Simulation summary

Within LDA, a 2D slab of CoO2 (cobalt(IV) oxide) (uniaxially strained in-plane by +3.2%, normal to a shortest lattice vector, remaining dimensions unchanged) is found to have a density of states within about 0.2 eV of the Fermi energy of 0.822 states/eV per atom.
double perovskite strontium copper tungstate was studied in LDA, where its magnetization M equals 0.07 μ_B/atom.
Sr2SnTiO6 (Amm2) was studied in PBEsol, where its formation energy from the elements equals -2.69 eV atom⁻¹.
Within rev-vdW-DF2, SbAlO3 (P4mm, No. 99) is found to have a directionally averaged hole effective mass (harmonic mean) of 0.449 m_e.
Ga3Al3P5As (P3m1) (+1% biaxial strain in the (0001) plane) was studied in PET-OMat-S+D3(BJ) (machine-learned potential), where its E(ε) − E(0) equals 2.490 meV per atom and its avg. in-plane stress (+ = tension) equals 1.876 GPa.
SnZrBa2O6 (P4/mmm, No. 123) (ε_biax = -1.2% in the (001) plane) was studied in MACE-MPA-0 (machine-learned potential), where its E(ε) − E(0) equals 4.069 meV per atom and its avg. in-plane stress (+ = tension) equals -3.706 GPa.
Li4Co3OF8 (Cm) (+2% biaxial strain in the (100) plane, other dimensions held) was studied in r²SCAN, where its magnetization M equals 0.56 μ_B/atom.
Ge3Si5C4 (Pm, No. 6) ((100)-plane biaxial strain: +2.4%, cell clamped out of plane) was studied in r²SCAN (remark: doubtful), where its E(ε) − E(0) equals 12.94 meV per atom.
In the lab, Ga3P2Sb (alloy, F-43m) shows a band gap of 1.7 eV (film, spectroscopic ellipsometry). Within LDA (VWN), Ga3P2Sb (I-4m2, No. 119) is found to have a calculated VBM–CBM gap of 0.36 eV.
Within LDA, AlInN2 (Pna21, No. 33) is found to have a cell volume per atom of 12.5 Å³/atom.
Within PBEsol, stannite Cu2CdSnS4 (I-42m) (+1.2% biaxial strain in the (001) plane) is found to have an E(ε) − E(0) of 1.238 meV per atom and an avg. in-plane stress (+ = tension) of 0.873 GPa.
Within MACE-MPA-0+D3(BJ) (machine-learned potential), cristobalite-type boron orthophosphate (ε_biax = +2.25% in the (001) plane) is found to have an E(ε) − E(0) of 2.383 meV per atom and an avg. in-plane stress (+ = tension) of 1.635 GPa.